Calculated properties

formula	symmetry	case	measured	method	remark	result
beta-cobalt	-	uniaxial strain ∥ [001]: -3%	Co (cubic close-packed (fcc), nanocrystalline, Fm-3m): ordered moment = 1.8 μB (film, 21.6 nm, for Co, 300 K, SQUID magnetometry)	WC	-	near-Fermi-level density of states (DOS, window half-width ≈ 0.2 eV) 1.144 states/eV per atom; average Fermi velocity 3.724 10⁵ m/s; spin polarization near the Fermi level -73.17 %; maximum local spin moment 1.673 μB
Fe2NiSn	P4/mmm	-	-	hybrid DFT (HSE06)	-	frequency of the lowest Γ-point optical mode (negative values denote imaginary frequencies) 123.0 cm^-1
CaMgSn2P4	I-4	-	-	DFT-PBEsol	-	E_f -0.34 eV atom⁻¹
LaO2	No. 225	-	-	DFT-PBEsol	-	E_f -2.66 eV atom⁻¹
Ti5In11	No. 99	-	-	PET-OMAD-S (machine-learned potential)	without LO-TO splitting	highest optical phonon frequency at Γ 245 cm^-1
In2AlSb3	No. 139	uniaxially strained by +3% along [110], zero transverse strain	-	hybrid DFT (HSE06)	-	near-Fermi-level density of states (DOS, window half-width ≈ 0.2 eV) 0.532 states/eV per atom
Y2CoNi4Si3	No. 115	pressure: 2 GPa	-	PBEsol+DMFT	-	max. long-lived d moment (PM state) 1.041 μB; instantaneous d-shell moment (maximum over sites) 1.651 μB; quasiparticle mass enhancement factor m*/mb 2.063
Mg2RuCu	No. 123	biaxial ε∥ = +2%, (110) plane	-	hybrid DFT (HSE06)	-	near-Fermi-level density of states (DOS, window half-width ≈ 0.2 eV) 0.318 states/eV per atom; average Fermi velocity 5.823 10⁵ m/s; E_strained − E_unstrained 6.579 meV per atom; average in-plane stress (σxx + σyy)/2 (tensile > 0) 3.479 GPa